Computed values

Formula & Space group & System & Method & Remark & Result & measured \\
\hline
ReRh2 & Cmcm, orthorhombic & - & hybrid DFT (HSE06) & - & volume 13.6 Å^3/atom & - \\
Ba2InGa3 & Cm & - & PET-OMat-S (machine-learned potential) & - & lowest q = 0 optical phonon frequency ν_opt (minus sign if imaginary) 62.13 cm⁻¹ & - \\
KAgGa2S4 & I-42m, tetragonal & - & DFT-PBEsol & doubtful & average ε∞ 5.989; isotropically averaged refractive index n(λ → ∞) 2.447 & - \\
KSbSe2 & R-3m, rhombohedral & - & DFT (r2SCAN) & without LO-TO splitting & highest phonon wavenumber at q = 0 (without LO–TO splitting) 183 cm⁻¹ & - \\
Sr2H4SeS3 & Cm, monoclinic & under uniaxial strain of -3% in the [001] direction & r²SCAN+D3(BJ) & - & lattice parameter a 14.34 Å; b 4.758 Å; c-axis lattice parameter 7.847 Å; volumetric mass density 2.653 g/cc; average nearest-neighbor distance 1.694 Å; smallest first-neighbour distance of sulfur 1.341 Å & - \\
InAlP2 & I-42d, tetragonal & ε_biax = +3% in the (001) plane, all other strains zero & hybrid DFT (HSE06) & - & computed minimum direct energy gap 2.145 eV; E_strain 21.56 meV/atom; average in-plane stress (tensile positive) 4.731 GPa & In0.5Al0.5P (zincblende random alloy, F-43m): smallest direct gap 2.6 eV (film, low-temperature optical absorption) \\
Zr8SnGe3 & I4mm & - & DFT (LDA) & doubtful: it includes the strain energy of another functional's geometry & mixing enthalpy with respect to P4/nmm Zr2Ge and P4/nmm Zr2Sn 17.41 meV/atom & - \\
Sn2TiS3Se3 & P3m1, trigonal & - & DFT (LDA) & - & volume 21.8 Å^3/atom & - \\
MgZn2S2Se & P3m1, trigonal & at the lattice parameters of CdZn2S2Se & evGW0@r²SCAN & - & computed band gap 3.15 eV & - \\
VTiGe4 & C2/m, monoclinic & - & PET-OMAD-S (machine-learned potential) & - & formation energy per atom -0.29 eV per atom & - \\
ScCuOSe & P4/nmm, tetragonal & at the lattice parameters of ScCuOS & DFT (r2SCAN) & - & average nearest-neighbor distance 2.260 Å; ⟨d⟩ from the Se site to its 4 NNs 2.441 Å & - \\
In3GaSe3S & Cm, monoclinic & uniaxially strained by +1.5% along [001], zero transverse strain & HSE06+D3(BJ) & - & computed band gap 1.23 eV & - \\
Sr2PdPtAs2 & Pc, monoclinic & - & mBEEF & - & computed band gap 0.00 eV & - \\
Y2AlGaW2O12 & P-3, trigonal & at the lattice parameters of Sc2AlGaW2O12 & hybrid DFT (HSE06) & - & computed minimum direct energy gap 4.873 eV & - \\
Zr3NbGa2C2 & P3m1 & - & HSEsol & - & density of states within about 0.2 eV of the Fermi energy 0.281 states/eV per atom & - \\
SnCuS2 & Pmna, orthorhombic & - & PET-OMAD-S (machine-learned potential) & - & lowest q = 0 optical phonon frequency ν_opt (minus sign if imaginary) -98.47 cm⁻¹ & - \\
Pb2MnO3 & Immm, orthorhombic & - & DFT (r2SCAN) & not the ground state & net spin moment 0.60 μB/atom & - \\
Pb2SeS3 & Fmm2, orthorhombic & - & hybrid DFT (HSE06) & doubtful: it includes the strain energy of another functional's geometry & mixing enthalpy with respect to I4/mcm PbSe2 and I4/mcm PbS2 13.61 meV/atom & - \\
Zr3FeZn2 & P4/mmm, tetragonal & - & DFT (r2SCAN) & without LO-TO splitting & highest phonon wavenumber at q = 0 (without LO–TO splitting) 212 cm⁻¹ & - \\
BaCaN4 & C2, monoclinic & - & DFT-PBEsol & - & volume 15.0 Å^3/atom & - \\
HgGeSb2 & R-3m, rhombohedral & - & optB88-vdW & - & lowest q = 0 optical phonon frequency ν_opt (minus sign if imaginary) 79.16 cm⁻¹ & - \\
Mn3Ga2Al & Cmmm, orthorhombic & - & PET-OMat-S (machine-learned potential) & - & volume 13.3 Å^3/atom & - \\
LaSn2 & I41/amd, tetragonal & - & DFT (LDA) & - & density of states within about 0.2 eV of the Fermi energy 0.397 states/eV per atom & - \\
NbCo2Cu & P4/mmm, tetragonal & - & SevenNet-0 (machine-learned potential) & doubtful: it relaxed to a cell whose proportions differ from the given one's by over 8% & volume 12.5 Å^3/atom & - \\